Simulation summary

With QSGW, we obtain for PbI2Cl2 (space group C2/c) a calculated band gap of 3.54 eV.
With hybrid DFT (HSE06), we obtain for mullite-type Ga4Bi2O9 a calculated band gap of 4.20 eV. Measurements on it find a band gap of 2.75 eV (powder).
With hybrid DFT (HSE06), we obtain for NaC3H10P2O7N·H2O (space group P-1) a calculated band gap of 6.67 eV.
With hybrid DFT (HSE06), we obtain for AlLiSe2 (space group Pna21) a calculated band gap of 4.17 eV. When it is measured, the band gap is 3.6 eV (powder, optical band gap).